DFT results

Crystal  Symmetry  Case  Theory  Remark  Magnetization M [Bohr magnetons per atom]  experimental value
Mn₂NiAu  P4/mmm  (1 1 0) surface, t_film = 8.3 Å  PBE  -  2.14  -
EuPtGa₃  Fmm2  -  PBEsol+U  -  1.41  -
TiRuO₄  Cmmm  (0 1 0) surface, t_film = 6.7 Å  r²SCAN  -  0.33  -
Co  Fm3̄m  -  vdW-DF-cx  -  1.57  saturation moment per atom 1.7 μB (fcc, approximate value)
CrAlO₂Cl₂  Pmm2  -  LDA+U  -  0.50  -
VCoSi  -  (110) film, ≈12-Å-thick layer with the outermost Si substituted by Ga, indices in the ordered crystal's lattice basis  r²SCAN  -  0.31  -
MgFeF₄  Cmmm  (1 0 0) surface, t_film = 6.7 Å  PBEsol  -  0.67  -
HfFe₆Ge₆  P6/mmm  -  PBEsol  not the ground state  0.59  -
CrPCl  P3m1  sheet, 1 layer  LDA  -  0.67  -
FeB4  -  (010) film, about 8 Å thick, with P for the outermost B  PBEsol  -  0.13  -
TiVTe₄  P2/m  -  LDA (VWN)  -  0.15  -
EuZn2PAs  P3m1  (11-20) surface, 8.2 Å film  r²SCAN  -  1.40  -
HfVSe4  P2/m  sheet, 1 layer  PBE+D3(BJ)  -  0.19  -
Fe₃Ni₂  R3̄m  (101̄1) surface, t_film = 9.9 Å  r²SCAN  -  2.04  -
L10 NiPt  -  -  PBEsol  -  0.52  Ni0.5Pt0.5 (alloy, Fm-3m): saturation moment per atom 0.22 μB (average moment per atom)
SrPbRu2O6  I-42m  -  PBE  -  0.32  -